## Mg2SnSe4 (Pnma)
DD-r2SCANH with spin-orbit coupling results
theoretical band gap: 2.6 eV

## Mg14FeSnSi8O32 (P-1)
r2SCAN+U results
theoretical band gap: 2.6 eV

## AlSb2Se2Cl4 (P-1)
r2SCAN+rVV10 results
theoretical band gap: 1.2 eV

## As2SeS2 (P21/c)
HSE06 hybrid DFT results
theoretical band gap: 1.8 eV
experimental value: As2SeS2 (amorphous): optical gap = 1.79 eV (298 K, photon energy where absorption coefficient is about 8 cm-1, optical transmission)

## CeCo3Cu2 (P6/mmm)
r2SCAN meta-GGA results
theoretical band gap: 0.0 eV

## RaMg7Zn24O32 (P1)
r2SCANh results
theoretical band gap: 2.7 eV

## Y2Ir2Al (Immm)
r2SCAN meta-GGA results
theoretical band gap: 0.0 eV

## orthorhombic SrBi2Nb2O9
HSE06 hybrid DFT results
theoretical band gap: 3.8 eV
experimental value: band gap = 3.43 eV (powder, UV-visible absorption edge)